* CdOsCl6 in R-3: SevenNet-0 (machine-learned potential) (remark: without LO-TO splitting) highest zone-center phonon frequency 335 cm⁻¹
* Hf6Al2PN in C2/m: PET-OMat-S (machine-learned potential) (remark: without LO-TO splitting) highest zone-center phonon frequency 542 cm⁻¹
* Al1 Ga1 in Cmcm, #63, on the lattice of AlSb: DFT-LDA (remark: without LO-TO splitting) highest zone-center phonon frequency 177 cm⁻¹
* Au1 C4 Cu1 K2 in P4/mmm, #123: PET-MAD-S 1.6+D3(BJ) (machine-learned potential) (remark: without LO-TO splitting) highest zone-center phonon frequency 1969 cm⁻¹
* Ba4 O7 S1 W2 in C2/m, #12: PET-MAD-S 1.6 (machine-learned potential) (remark: without LO-TO splitting) highest zone-center phonon frequency 605 cm⁻¹
* Ba2 Pb1 S4 Sr1 in P2/m, #10: PET-MAD-S 1.6+D3(BJ) (machine-learned potential) (remark: without LO-TO splitting) highest zone-center phonon frequency 244 cm⁻¹
* In4 Ni1 Pd1 in P4/mmm, #123: DFT (PBEsol) (remark: without LO-TO splitting) highest zone-center phonon frequency 187 cm⁻¹
* LaIrGaSi in Cmcm: MACE-MPA-0 (machine-learned potential) (remark: without LO-TO splitting) highest zone-center phonon frequency 297 cm⁻¹
* Y4CuO7 in C2/m: DFT (PBEsol) (remark: without LO-TO splitting) highest zone-center phonon frequency 603 cm⁻¹
* Br1 C1 N1 in P4/nmm, #129, at 0.5 GPa: PET-OMAD-S+D3(BJ) (machine-learned potential) (remark: without LO-TO splitting) highest zone-center phonon frequency 2208 cm⁻¹ [experiment: Br1 C1 N1 (Pmmn) at ambient pressure: highest zone-centre phonon 2190 cm⁻¹ (polycrystal, 78 K, Raman)]
* As7 Bi1 S12 in Pm, #6: PET-OMat-S+D3(BJ) (machine-learned potential) (remark: without LO-TO splitting) highest zone-center phonon frequency 377 cm⁻¹
* WCu7 in Fm-3m: GFN1-xTB (tight binding) (remark: without LO-TO splitting) highest zone-center phonon frequency 151 cm⁻¹
* C4H2N2O4 in P2_1/c, #14, at 4.5 GPa: r2SCAN+D3(BJ) (remark: without LO-TO splitting) highest zone-center phonon frequency 3220 cm⁻¹
* Mo3Pt5 in Pbam: MEAM (force field) (remark: without LO-TO splitting) highest zone-center phonon frequency 307 cm⁻¹
* Cu1 Os4 V5 in P4/mmm, #123: DFT (PBEsol) (remark: without LO-TO splitting) highest zone-center phonon frequency 288 cm⁻¹
* SnS2, sheet, -1.2% biaxial strain in its plane: DFT-LDA (remark: without LO-TO splitting) highest zone-center phonon frequency 369 cm⁻¹